Within r²SCAN+rVV10, GeTe (space group Cmcm, no. 63) is found to have a minimum optical phonon frequency ω_min at the Γ point (imaginary modes negative) of 16.58 cm^-1.
RhMn (space group Pm-3m) (on the lattice of RhGa) was studied in HSE12s (remark: without LO-TO splitting), where its highest-frequency Γ mode without LO–TO splitting equals 266 cm^-1.
OsFrF6 (space group R-3m, no. 166) (biaxial ε_∥ = +2%, (10-10) plane) was studied in PBEsol, where its net magnetic moment μ equals 0.4 μB/atom.
Al5Sr (space group F-43m, no. 216) was studied in HSE06 (remark: doubtful), where its density of states within about 0.2 eV of the Fermi energy equals 0.584 states/eV per atom.
PdNiLaAs2 (space group I-4m2, no. 119) (biaxial ε_∥ = +1%, (110) plane) was studied in MACE-MPA-0 (machine-learned potential), where its V/N equals 19 Å³/atom.
BiTlNa2I4Br2 (space group P1, no. 1) was studied in PET-OMat-S (machine-learned potential), where its transverse wave speed c_T in a polycrystalline solid equals 0.945 km s⁻¹ and its Debye temperature from elastic constants equals 91.49 K.
AgCu2Ti (space group P4mm, no. 99) was studied in PBEsol, where its minimum optical phonon frequency ω_min at the Γ point (imaginary modes negative) equals 108.9 cm^-1.
Within r²SCAN, TiSiC2 (space group P-4m2, no. 115) (at a pressure of 4.5 GPa) is found to have a lattice constant a of 3.166 Å, a c-axis length of 4.587 Å, a ρ of 3.611 g cm⁻³, a ⟨d_NN⟩ of 1.927 Å, a d_min(C–first shell) of 1.898 Å and a d_max from C to its first coordination shell of 2.015 Å.
Within PET-MAD-S 1.6 (machine-learned potential), Cd3ZnMg2Se3Te3 (space group Cm, no. 8) (remark: without LO-TO splitting) is found to have a highest-frequency Γ mode without LO–TO splitting of 256 cm^-1.
Within PBEsol, Sc2O (space group P63mc) is found to have an electrical resistivity at 300 K of 94 micro-ohm cm.
δ′-Ti2N ((001) biaxial strain, ε_∥ = +2%, ε_⊥ = 0) was studied in rSCAN, where its computed band gap equals 0.0 eV.
Within PET-OMat-S (machine-learned potential), Zr2TaIn (space group P4/mmm) is found to have a B_0 of 105 GPa.
Experiment gives unstrained TaNO (P21/c) a highest zone-centre phonon of 835 cm⁻¹ (powder, Raman at ambient conditions). β-TaNO (space group P2_1/c, no. 14) (biaxial ε_∥ = +1%, (001) plane) was studied in r²SCAN (remark: without LO-TO splitting), where its highest-frequency Γ mode without LO–TO splitting equals 826 cm^-1.
InCdPd10 (space group C2/m, no. 12) was studied in PET-OMAD-S (machine-learned potential), where its G_Hill equals 48.54 GPa, its Young's modulus (Voigt–Reuss–Hill average) equals 133.2 GPa, its max. Γ phonon freq. (computed cell) equals 216.3 cm^-1, its alloy formation enthalpy from the Cmmm parent compounds Pd5In and Pd5Cd equals -1.030 meV/atom, its ν_H equals 0.372 and its polycrystalline longitudinal sound velocity equals 4.500 km s⁻¹.
Within MACE-MPA-0 (machine-learned potential), Zr4AuAg (space group P4/mmm) is found to have a minimum optical phonon frequency ω_min at the Γ point (imaginary modes negative) of 62.70 cm^-1.
In2Ba2O5 (space group I-42m, no. 121) was studied in PBEsol+D3, where its harmonic mean of the directional hole effective masses equals 2.056 m_0.
Within PBEsol, Y3Sb2Se (space group P-3m1, no. 164) is found to have a density of states within about 0.2 eV of the Fermi energy of 0.292 states/eV per atom, a G_Hill of 41.77 GPa, a Young's modulus (Voigt–Reuss–Hill average) of 104.7 GPa, a C11 of 121.7 GPa, a C12 of 35.96 GPa and a C13 of 53.70 GPa.
WNb2TaP4 (space group Pmm2, no. 25) was studied in HSE06, where its E_f equals -1.0 eV atom⁻¹.
Within PET-MAD-S 1.6 (machine-learned potential), Zn2MgSTeSe (space group C2, no. 5) is found to have a G_Hill of 24.89 GPa, a Young's modulus (Voigt–Reuss–Hill average) of 64.73 GPa, a max. Γ phonon freq. (computed cell) of 335.9 cm^-1, an alloy formation enthalpy from the Imm2 parent compounds MgZn2SSe2 and MgZn2STe2 of 8.053 meV/atom, a ν_H of 0.301 and a polycrystalline longitudinal sound velocity of 4.442 km s⁻¹.
SiGeS2Se2 (space group Imma, no. 74) was studied in HSE06+D3(BJ), where its E_f equals -0.5 eV atom⁻¹.
Within PET-MAD-S 1.6 (machine-learned potential), Hg5S2Se2Te (space group Imm2, no. 44) is found to have a V/N of 29 Å³/atom.
Au3Sc2Y (space group P4/mmm, no. 123) was studied in PET-OMat-S (machine-learned potential), where its C44 equals 35.65 GPa, its ν_H equals 0.376, its polycrystalline longitudinal sound velocity equals 3.547 km s⁻¹, its transverse wave speed c_T in a polycrystalline solid equals 1.582 km s⁻¹ and its Debye temperature from elastic constants equals 193.0 K.
ZrHf3Se8 (space group P-3m1, no. 164) was studied in HSE06, where its computed band gap equals 1.0 eV.
Within PET-OMat-S (machine-learned potential), VMg3O4 (space group P2/c, no. 13) (biaxial ε_∥ = -2.4%, (100) plane) is found to have an elastic strain energy of 12.75 meV/atom and an avg. in-plane stress (+ = tension) of -8.800 GPa.